{"formula": "beta-cadmium tellurite", "xc": "PBE0", "computed VBM–CBM gap [eV]": 4.56, "lab value": "CdTeO3 (phase not stated): band gap 3.9 eV (direct)"}
{"formula": "Pb2MnO4", "sg": "P-421c", "xc": "vdW-DF3-opt2", "heat of formation [eV atom⁻¹]": -1.54}
{"formula": "Ba2HgS5", "sg": "Pnma", "xc": "rVV10", "length of lattice vector a [angstrom]": 12.300, "lattice parameter b [angstrom]": 8.676, "unit cell dimension c [angstrom]": 8.400, "lab value": "a = 12.19, b = 8.677, c = 8.371 Å (293 K, diffraction, on the paper's own axes)"}
{"formula": "orthorhombic zinc silicon nitride", "sg": "Pna21", "xc": "BLYP", "cell volume per atom [Å³/atom]": 10.8}
{"formula": "triniobium octabromide", "sg": "R-3m", "xc": "rev-vdW-DF2", "length of lattice vector a [angstrom]": 7.082, "unit cell dimension c [angstrom]": 38.827, "lab value": "a = 7.08, c = 38.975 Å (diffraction)"}
{"formula": "K3CdB5O10", "sg": "P21/c", "xc": "PBE+D3", "cell volume per atom [Å³/atom]": 14.0, "lab value": "volume 13.75 Å³/atom (296 K, diffraction)"}
{"formula": "bismuth telluroiodide", "sg": "P3m1", "xc": "PBE0", "computed VBM–CBM gap [eV]": 2.40, "lab value": "optical gap 0.46 eV (light polarised E parallel to c, possibly direct transition)"}
{"formula": "chalcostibite copper antimony disulfide", "xc": "r²SCAN+D3", "high-frequency relative permittivity": 12.3}